Calculated properties

silver aluminate (AgAlO2) (R-3m, no. 166), keeping the AgGaO2 lattice by hybrid DFT (HSE06) => calculated direct band gap 4.222 eV
ZnBr2 (P-3m1) by hybrid DFT (HSE06) => calculated direct band gap 4.300 eV
Ba6SiGeO2 (I-42m, no. 121) by hybrid DFT (HSE06) => calculated direct band gap 0.366 eV
CaGeS2O8 (R-3m, no. 166) by r²SCAN0 => calculated direct band gap 6.290 eV
Cd8SeS3Te4 (Pm) by mBEEF => calculated direct band gap 0.598 eV
K2RuO2F4 (C2/m) by hybrid DFT (HSE06) => calculated direct band gap 3.262 eV
CrRuP (Pnma, no. 62), at a pressure of 5 GPa by hybrid DFT (HSE06) => calculated direct band gap 0.576 eV, maximum local spin moment 3.396 μB, median energy of optical excitations 2.473 eV
Be2AlGaSi2As6 (P1, no. 1) by hybrid DFT (HSE06) => calculated direct band gap 1.990 eV, hole eff. mass (directional harmonic avg.) 0.283 mₑ
aluminum tetraoxycarbide (Al4CO4) (Cmc21, no. 36), ε_biax = +2% in the (001) plane, all other strains zero by hybrid DFT (HSE06) => calculated direct band gap 5.046 eV, average of the two in-plane principal stresses (tension taken as positive) 6.370 GPa
W3MoO12 (Pmm2, no. 25), at a pressure of 8 GPa by HSE06@PBE => calculated direct band gap 2.030 eV
In2HfBr2I4 (C2/m) by hybrid DFT (HSE06) => calculated direct band gap 2.936 eV
C8H12S4 (P-1, no. 2), at a pressure of 1.5 GPa by DFT (LDA) => calculated direct band gap 1.331 eV
LiZrCoSi (F-43m, no. 216) by hybrid DFT (HSE06) => calculated direct band gap 2.503 eV, hole eff. mass (directional harmonic avg.) 0.998 mₑ, GH 98.25 GPa, Hill-averaged Young's modulus 244.0 GPa, C11 275.7 GPa, C12 98.23 GPa
Cd3Hg2S5 (Imm2), +1.5% biaxial strain in the (001) plane by B1WC => calculated direct band gap 1.100 eV
Mg4HfTiO8 (P-1, no. 2) by r²SCAN-L => calculated direct band gap 2.987 eV
SiGeO4 (I-4, no. 82), +5.4% [100]/[001] shear strain by WC => calculated direct band gap 4.888 eV
Li6PO5I (F-43m, no. 216), +1% biaxial strain parallel to (001) by hybrid DFT (HSE06) => calculated direct band gap 6.904 eV, energy difference ΔE with respect to the unstrained lattice 0.671 meV atom⁻¹, average of the two in-plane principal stresses (tension taken as positive) 1.210 GPa
ZrSn3Se8 (P-3m1) by v2-sregTM => calculated direct band gap 0.396 eV
CH7N7O4 (Pc, no. 7), +3.6% biaxial strain parallel to (001) by r²SCAN+D3(BJ) => calculated direct band gap 2.898 eV
Al3PAs2 (I-4m2, no. 119), keeping the Ga3PAs2 lattice by evGW0@r²SCAN => calculated direct band gap 2.668 eV
TlGaSSe (P3m1, no. 156), [1-100] axis strained by +2.25%, remaining dimensions unchanged by B1WC => calculated direct band gap 0.911 eV
silver dicyanamide (AgC2N3) (Pnma, no. 62), +1.5% biaxial strain parallel to (001) by hybrid DFT (HSE06) => calculated direct band gap 5.112 eV
zinc oxide (ZnO) by r²SCANh => calculated direct band gap 2.102 eV [experimental value: band gap 3.2 eV (bulk)]
Li2InScSSe3 (P1, no. 1), keeping the Li2InAlSSe3 lattice by hybrid DFT (HSE06) => calculated direct band gap 3.735 eV
C14H14N4O4 (P-1, no. 2), at a pressure of 0.5 GPa by DFT (LDA) => calculated direct band gap 1.473 eV
MgZn3Se4 (P-43m, no. 215), keeping the MgZn3Po4 lattice by r²SCAN+SOC => calculated direct band gap 0.743 eV
C5H4O3 (P21/c), at 8 GPa by DFT (LDA) => calculated direct band gap 3.101 eV
Mo3WS12 (Cm) by hybrid DFT (HSE06) => calculated direct band gap 1.381 eV, median energy of optical excitations 4.006 eV
AgPS (Pnma, no. 62), at a pressure of 0.5 GPa by hybrid DFT (HSE06) => calculated direct band gap 1.052 eV
SrTiV2O8 (P-3m1, no. 164), +3.6% biaxial strain parallel to (11-20) by DD-r²SCANH => calculated direct band gap 4.442 eV
Sn3GeTe4 (P2/c, no. 13), [001] axis strained uniaxially by +3% by mBJ (remark: doubtful: the gap is so narrow that the bands may be crossed or inverted) => calculated direct band gap 0.077 eV
Sr2SnO4 (Fddd) by DD-r²SCANH => calculated direct band gap 5.392 eV, median energy of optical excitations 11.92 eV [experimental value: Sr2SnO4 (Cmce): optical gap 4.6 eV (roughly, at an unstated temperature, by optical absorption)]